DFT results

| Formula | Space group | Functional | Elastic constant C33 [GPa] | Elastic constant C44 [GPa] | Elastic constant C66 [GPa] | measured |
|---|---|---|---|---|---|---|
| half-Heusler titanium cobalt antimonide | - | r2SCAN+D3 | 301 | 78.6 | 78.6 | - |
| dysprosium vanadate (DyVO4) | #141 | r2SCAN+D3 | 336 | 50.2 | 17.5 | C66 15 GPa |
| fcc calcium | #225 | BEEF-vdW | 21.5 | 14.3 | 14.3 | C44 16.3 GPa (fcc, single crystal, 295 K) |
| spessartine garnet Mn3Al2Si3O12 | - | HSEsol | 318 | 94.0 | 94.0 | C44 95 GPa (295 K, Brillouin scattering) |